r2SCAN predicts that Ca2Cu3 in Cmce has a volume of 19.8 Å³/atom.
r²SCAN+rVV10 predicts that Li4BaMg2 in I4/mmm has a volume of 26.4 Å³/atom.
r2SCAN predicts that YMn2C2 in P-3m1 has a volume of 12.6 Å³/atom.
HSE06 predicts that Li5Nb6O18 in P1 has a volume of 11.0 Å³/atom.
r2SCAN gives MgP2 in P4_32_12 a volume of 23.1 Å³/atom.
r2SCAN predicts that Ba24Sr7PbO32 in R3m has a volume of 20.5 Å³/atom.
r2SCAN gives CuAlP2S6 in P2_1/c a volume of 20.8 Å³/atom.
r²SCAN+rVV10 predicts that KCuTe in P4/nmm has a volume of 26.5 Å³/atom. As measured, KCuTe (P63/mmc) has a volume of 28.57 Å³/atom (diffraction).
r2SCAN gives ZrTi16Fe15 in Fm-3m a volume of 13.9 Å³/atom.
r2SCAN gives NiGeSi in F-43m a volume of 14.2 Å³/atom.
HSEsol gives Bi7Cu16TaO32 in C2 a volume of 11.1 Å³/atom.
PBEsol gives WCo in P6_3/mmc a volume of 12.7 Å³/atom.
r²SCAN+rVV10 predicts that LaScGa in P4/nmm has a volume of 26.4 Å³/atom.
r²SCAN+rVV10 gives Co2AsTe2 in P6_3/mmc a volume of 18.9 Å³/atom.
r²SCAN+U+rVV10 gives spinel manganous ferrite a volume of 11.0 Å³/atom. Experimentally, MnFe2O4 (Fd-3m) has a volume of 10.96 Å³/atom (diffraction).
r2SCAN gives CaCuSb in P6_3/mmc a volume of 23.3 Å³/atom. When CaCuSb (P63/mmc) is measured, the volume is 23.29 Å³/atom (diffraction).